Computed values

As measured, CuMgSn (F-43m) has a volume of 20.09 Å³/atom (diffraction). When half-Heusler CuMgSn is calculated with PET-OMAD-S (machine-learned potential), the volume per atom is 19 Å³/atom.